Simulation summary

## germanium monophosphide (GeP), neutral P vacancy (VP) (site 3 of 3) in a sheet, 36-atom cell
PBEsol results
work function: 4.89 eV

## ZrSnS3Se (space group P3m1), neutral Se vacancy, 24-atom cell, from the pure elements
PET-MAD-S 1.6 (machine-learned potential) results
remark: doubtful: it includes the strain energy of another functional's geometry
formation energy: 1.53 eV

## γ-indium(II) selenide (space group R3m), sheet, 2 layers
HSE06@PBE results
calculated smallest direct gap: 1.678 eV
measured: bulk InSe (rhombohedral, R3m): smallest direct gap = 1.35 eV

## europium monosulfide (EuS) (space group Fm-3m), (110) facet, 12.1 Å film
PBEsol results
mean density of states in a window of roughly ±0.2 eV centred on EF: 1.573 states/eV per atom
spin polarization ratio near the Fermi energy: 92.44 %
highest spin moment of any atom: 6.641 Bohr magnetons

## GeSi2O6 (space group C2), substitutional Al impurity at the Ge site (AlGe), 1 in 4
PBEsol results
a-axis length: 8.770 Å
lattice parameter b: 4.944 Å
length of lattice vector c: 5.520 Å
average nearest-neighbor distance at the 4-coordinate dopant site: 1.745 Å
atomic volume change ΔΩ/Ω0: 1.625 %

## C15 ZrFe2, neutral Zr on the Fe site (ZrFe), 24-atom cell, Zr-rich
PBE results
remark: doubtful: it includes the strain energy of another functional's geometry
formation energy: 1.46 eV

## Ti2CS MAX phase(11-20) slab, 4.7 Å film
PBEsol results
specific surface energy: 2.52 J m⁻²

## TaMoN2(10-10) slab (space group P-3m1), 5.0 Å film
PBEsol results
specific surface energy: 2.18 J m⁻²

## HfTiO4 (space group Pmc21), neutral Ti vacancy, 24-atom cell
PBE0 results
calculated gap between the highest occupied and lowest unoccupied levels: 2.701 eV
total magnetization of the cell: 4 Bohr magnetons
highest spin moment of any atom: 0.753 Bohr magnetons

## In2PBr (space group Pmn21), (100) surface, 8.3 Å film
r2SCAN results
EA: 4.41 eV

## ordered Sn0.5Ge0.5Te (space group Pmn2_1)
PET-MAD-S 1.6 (machine-learned potential) results
remark: doubtful: it includes the strain energy of another functional's geometry
formation enthalpy: -0.13 eV/atom

## Ag12Sn3Sb (space group Pmm2)
AM05 results
remark: doubtful: it includes the strain energy of another functional's geometry
formation enthalpy: -0.03 eV/atom

## YCl3 (space group C2/m)
LDA (VWN) results
remark: doubtful
conduction-band effective mass: 1.17 m_e

## PtNiGeSi(100) slab (space group Pmn2_1), 7.1 Å film
SevenNet-l3i5 (machine-learned potential) results
specific surface energy: 1.24 J m⁻²

## Co2PtPdSi4 (space group Pm)
PBEsol results
a-axis length: 5.245 Å
lattice parameter b: 3.390 Å
length of lattice vector c: 5.860 Å

## ordered Sn0.25Ge0.75(11-20) slab (space group R3m), 8.5 Å film, hydrogen-capped
PBE results
centre-to-centre vertical distance between the film's highest and lowest atoms other than hydrogen: 6.497 Å
minimum interatomic distance excluding H atoms: 2.477 Å

## Ga2AlAs3(010) slab (space group Imm2), 12.1 Å film
r²SCAN+D4 results
EA: 4.12 eV

## Cd3Se2Te (space group P6_3mc)
bond-order (force field) results
V/N: 29.6 Å³/atom

## 4H-carborundum, neutral C vacancy (VC) (site 1 of 2), 32-atom cell
HSE06 results
calculated largest spacing between adjacent energy levels near the Fermi level: 1.398 eV
calculated gap between the highest occupied and lowest unoccupied levels: 0.241 eV
measured: undoped SiC (4H, P63mc): band gap = 3.26 eV (below 5 K)

## boron nitride (BN) (space group P-6m2), sheet, 2 layers
rev-vdW-DF2 results
cleaving energy: 0.38 J m⁻²

## zinc-blende boron monophosphide(110) slab, 9.6 Å film
HSE06@PBE results
valence band maximum below the vacuum level: 6.01 eV

## ordered Sn2.5Ge0.5N4 (space group Pm)
PBE results
remark: doubtful
orientationally averaged effective hole mass (harmonic average): 1.995 m_e

## ThBi2 (space group P4/nmm)
PBEsol results
V/N: 31.0 Å³/atom
measured: volume = 31.27 Å³/atom (diffraction)

## WMoS2Se2 (space group P-6m2), neutral S vacancy (VS), 24-atom cell
PBE+D3(BJ) results
average nearest-neighbor outward relaxation at the defect site: -0.040 Å
maximum host-atom displacement: 0.045 Å

## CoNiCu (space group P3m1)
PBEsol results
mean density of states in a window of roughly ±0.4 eV centred on EF: 1.027 states/eV per atom
spin polarization ratio near the Fermi energy: -64.80 %
highest spin moment of any atom: 1.686 Bohr magnetons

## ordered In0.6Al0.4P (space group Cm), neutral P vacancy (VP) (site 3 of 5), 30-atom cell, from the pure elements
revPBE+D3(BJ) results
remark: doubtful: it includes the strain energy of another functional's geometry
formation energy: 4.59 eV

## Al3PAs2(11-20) slab (space group P3m1), 5.9 Å film
r2SCAN results
calculated smallest direct gap: 0.665 eV

## TiTaC(110) slab (space group Imma), 4.3 Å film
r2SCAN results
mean density of states in a window of roughly ±0.2 eV centred on EF: 0.525 states/eV per atom

## CdH2O2, N substituting for O in a sheet, 1 in 14
r2SCAN results
a-axis length: 3.514 Å
thickness between the outermost atoms: 4.245 Å
mean separation between the doped site and its nearest neighbour (NN): 1.024 Å
ΔA_atom/A_atom: -0.364 %

## ordered HfSe0.75S1.25, sheet
HSEsol results
EA: 5.06 eV

## ordered In0.4Ga0.6As (space group R3m), neutral interstitial In (In_i), 30-atom cell, from the pure elements
PET-MAD-S 1.6+D3(BJ) (machine-learned potential) results
formation energy: 2.39 eV

## columbite titanium(IV) oxide(100) slab, 6.8 Å film
PBE0 results
valence band maximum below the vacuum level: 9.37 eV
measured: TiO2 (phase not stated): ionisation energy = 7.3 eV